formula, space group, observed, functional, result
MgZn3O4, Pm, "MgZn3O4 (alloy, P63mc): band gap = 3.83 eV (film, optical absorption)", GW (G0W0@PBE), calculated smallest direct gap 2.808 eV
Ti2NbMoC4, No. 160, -, PET-OMat-S (machine-learned potential), lowest optical phonon at the zone centre (negative if imaginary) 82.27 cm⁻¹